DFT results

Formula  Symmetry  System  lab value  Method  Remark  Result
AcH2  Fm-3m  -0.75% uniaxial strain along [111]  -  WC  -  DOS near EF (about ±0.2 eV) 0.308 states/eV per atom; avg. Fermi velocity vF 5.599 10⁵ m/s
monoclinic GePdPt₃Si₃  Pm  biaxial ε∥ = +0.5%, (010) plane  -  DFT (PBEsol)  -  atomic volume 15.2 Å3/atom
AgTaO3  Pm-3m  -  AgTaO3 (R3c): volume = 12.10 Å³/atom (diffraction)  SevenNet-l3i5 (machine-learned potential)  -  atomic volume 12.8 Å3/atom
trigonal ordered W₀.₅Mo₀.₅Se₂  P3̄m1  -  -  rev-vdW-DF2  -  enthalpy of formation -0.62 eV/atom
cubic ordered Mg₀.₅Zn₀.₅In₂O₄  F4̄3m  -  -  MACE-MPA-0+D3(BJ) (machine-learned potential)  -  lowest zone-center optical phonon frequency (negative if imaginary) 71.89 cm-1
orthorhombic intermetallic Fe₂CoPt₂Cu₃  Pmm2  -  -  PET-OMat-S (machine-learned potential)  -  atomic volume 12.9 Å3/atom
B1 silicon carbide  -  +3.6% [111] uniaxial strain  -  DFT (PBEsol)  -  DOS near EF (about ±0.2 eV) 0.161 states/eV per atom; avg. Fermi velocity vF 5.978 10⁵ m/s; strain energy Es 22.23 meV per atom; σ (uniaxial, tension positive) 22.63 GPa
orthorhombic niobium chromium nitride NbCrN₂  Pmm2  ε = +2.4% along [001], all other strain components zero  -  WC  -  DOS near EF (about ±0.2 eV) 0.487 states/eV per atom; avg. Fermi velocity vF 2.524 10⁵ m/s; strain energy Es 10.31 meV per atom; σ (uniaxial, tension positive) 14.37 GPa
orthorhombic CN₇Ti₄V₄  Amm2  -  -  DFT (PBE)  doubtful  highest spin moment of any atom 0.826 μB
tetragonal Ge₂Hf₂OTe  P4mm  -  -  DFT (PBEsol)  doubtful: it includes the strain energy of another functional's geometry  enthalpy of formation -0.93 eV/atom
trigonal AsB₂N  P3m1  -  -  DFT-LDA  -  atomic volume 9.4 Å3/atom
monoclinic GeN₄Si₂  Pm  biaxially strained by -2.25% in the (010) plane, cell otherwise fixed  -  PET-OMAD-S (machine-learned potential)  -  strain energy Es 18.91 meV per atom; avg. in-plane stress (+ = tension) -12.53 GPa
rhombohedral ordered In₀.₅Ga₀.₅AlSe₃  R3  biaxial ε∥ = +2.4%, (0001) plane  -  LAK  doubtful: the cell isn't fully relaxed  atomic volume 23.5 Å3/atom
BaPbZr2O6  Pmm2  +3% biaxial strain in the (001) plane, other dimensions held  -  HSE06@PBE  -  calculated VBM–CBM gap 4.64 eV
hafnium zirconium selenide Hf₂ZrSe₆  -  free-standing 2D crystal  -  DFT (PBEsol)  -  hole effective mass mh* harmonically averaged over directions 0.164 mₑ
silver subfluoride (Ag₂F)  -  -  a = 2.99, c = 5.71 Å (CdI2 type (C6)), density = 8.57 g/cm³  DFT (PBEsol)  -  lattice parameter a 2.944 Å; c lattice constant 5.731 Å; mass density 9.063 g cm⁻³; average nearest-neighbor distance 2.451 Å
In5P4As  R3m  +2.25% shear strain between [0001] and [1-100]  -  r2SCAN meta-GGA  -  effective mass of electrons 0.06 mₑ
CoNi3Ge2Si2  Pm  -  -  DFT (PBEsol)  -  shortest Co nearest-neighbour distance 2.276 Å; distance from Co to its farthest first-shell neighbor 2.823 Å
MnP-type nickel monosilicide  Pnma  biaxial ε∥ = -1%, (001) plane  -  DFT-LDA  doubtful  strain energy Es 2.580 meV per atom
tetragonal ordered Hf₀.₄Ti₀.₆N  I4/mmm  -  -  PET-OMat-S (machine-learned potential)  -  enthalpy of formation -1.77 eV/atom
InGa3SeS3  P3m1  -  -  DFT-LDA  -  enthalpy of formation -0.64 eV/atom
NbMoSe4  Cm  -  -  r2SCAN+D3(BJ)  -  shortest Nb nearest-neighbour distance 2.568 Å; distance from Nb to its farthest first-shell neighbor 2.591 Å
orthorhombic ordered Hf₀.₅Ti₀.₅Ge  Cmmm  -  -  DFT-LDA  -  enthalpy of formation -0.55 eV/atom
tetragonal ZnIn₂Se₄ (zinc indium selenide)  I4̄  -  band gap = 1.82 eV (defect chalcopyrite, 298 K)  DFT (PBEsol)  -  calculated VBM–CBM gap 0.90 eV
rhombohedral ordered KTa₀.₅Nb₀.₅O₃  R3m  biaxial ε∥ = +3%, (0001) plane  -  PET-OMAD-S (machine-learned potential)  -  atomic volume 13.3 Å3/atom
HfGeO4  P-4m2  on the lattice of HfSnO4  -  HSE06@PBE  -  calculated VBM–CBM gap 1.66 eV
TiTaMo6  P4/mmm  -  -  revPBE  -  DOS near EF (about ±0.2 eV) 0.581 states/eV per atom
tetragonal ordered PbHf₀.₅Zr₀.₅O₃  P4/mmm  using the Pb₂HfTiO₆ cell parameters  -  DFT (PBEsol)  -  effective mass of electrons 0.25 mₑ
rhombohedral ordered AlP₀.₅As₀.₅  R3m  biaxial ε∥ = -1%, (0001) plane  -  GFN1-xTB (tight binding)  -  strain energy Es 2.033 meV per atom; avg. in-plane stress (+ = tension) -1.544 GPa
orthorhombic Co₆Cu₄O₁₂S  Fmm2  -  -  PBE+U  -  calculated gap between occupied and unoccupied bands at the sampled k-points (may overestimate the band gap, reported as 0 below 0.1 eV) 0.00 eV
monoclinic intermetallic Fe₂PtNi  P2/m  -  -  PET-OMat-S (machine-learned potential)  -  enthalpy of formation -0.09 eV/atom
cubic intermetallic SrIr₂  Fd3̄m  -  -  PET-OMat-S (machine-learned potential)  -  enthalpy of formation -0.26 eV/atom